DFT results

formula  space group  system  method  remark  result  measured
Rb2Ti2Se5  C2/c  -  r²SCAN+rVV10  -  volume 28.4 Å³ per atom  -
beta-PbO  -  -  DFT-HSE06  -  theoretical least direct gap 3.26 eV  PbO (P4/nmm): smallest direct gap = 2.84 eV (300 K, optical absorption)
strontium gallium germanide SrGaGe  #194  -  DFT-r2SCAN  -  density 5.11 g/cm³; energy above competing phases -11 meV/atom; cohesive energy 3.47 eV/atom; states at Fermi level 0.33 per eV per atom  -
Ti4CoN2  C2/m  (001) surface  r²SCAN+rVV10  -  work function 3.21 eV  -
calcium molybdenum oxide Ca₃MoO₆  #148  -  DFT-r2SCAN  -  electronic permittivity by r2SCAN 4.00  -
Ga₂Si₂O₇  #14  -  r²SCAN0  -  theoretical band gap 7.21 eV  -
strontium copper germanide Sr₃Cu₄Ge₄  #71  (011)-oriented surface  r²SCAN+rVV10  -  work function 2.53 eV  -
Zr5MnSb2  I4/mcm  (100) surface, slab: large  DFT-r2SCAN  -  adsorption energy of F by r2SCAN -2.968 eV  -
cesium cadmium phosphide CsCdP  #129  -  r²SCAN+rVV10  -  density 5.27 g/cm³; energy above competing phases -76 meV/atom; cohesive energy 2.38 eV/atom  -
MgB12C2  Imma  -  DFT-r2SCAN  -  density 2.72 g/cm³; energy above competing phases -37 meV/atom; cohesive energy 6.28 eV/atom  -
PdAl8Si7O28  P1  -  DFT-r2SCAN  -  largest atomic moment 1.50 μB; magnetisation 0.10 T  -
rock-salt NbC  Fm-3m  (100) surface  DFT-r2SCAN  on (100), O next to Nb, H to C and Nb  barrier to splitting adsorbed H2O in r2SCAN 0.67 eV; barrier to splitting gaseous H2O in r2SCAN 0.10 eV; transition-state energy for splitting H2O in r2SCAN 0.097 eV  -
GeSe₂  #137  -  HSE06+D3  -  volume 24.5 Å³ per atom  -
strontium aluminum antimonide Sr₃AlSb₃  #64  -  HSE06 with spin-orbit coupling  -  theoretical band gap 0.83 eV  band gap = 0.7 eV
sodium fluoride Na₄F₃  #166  -  DFT-r2SCAN  -  magnetic moment 0.00 μB per atom  -
φ-Mn₃Al₁₀  -  -  r²SCAN, from the Fermi surface  -  mean plasma frequency 2.15 eV  -
BiSbTe2S  R3m  -  HSE06+D3  -  theoretical band gap 0.38 eV  -
Y24Cu7CrO48  P-1  -  r²SCAN+U  the magnetic order is undecided  magnetic moment 0.04 μB per atom  -
mercury zinc sulfide HgZn₂S₃  #9  -  DD-r²SCANH with spin-orbit coupling  -  theoretical band gap 2.45 eV  -
ScInS3  I41/amd  -  DFT-HSE06  -  magnetic moment 0.00 μB per atom  -
lanthanum iron gallium oxide La₂FeGaO₆  #14  gap: HSE06, wavelength: 589, thickness: 500  an independent-particle absorption spectrum (r²SCAN+U, shifted to HSE06's gap)  -  theoretical height of the onset of absorption above the band gap 0.47 eV; refractive index at 589 nm 2.20; birefringence at 589 nm 0.032  -
CaMgGeO4  Pnma  -  r²SCAN+rVV10  -  density 3.77 g/cm³; energy above competing phases 5 meV/atom; cohesive energy 5.52 eV/atom  -
ZnGaAsS  R3m  -  optB86b-vdW  -  volume 21.5 Å³ per atom  -
Ca-Ni-In compound CaNiIn₄  #63  -  DFT-r2SCAN  -  formation energy -0.38 eV per atom  -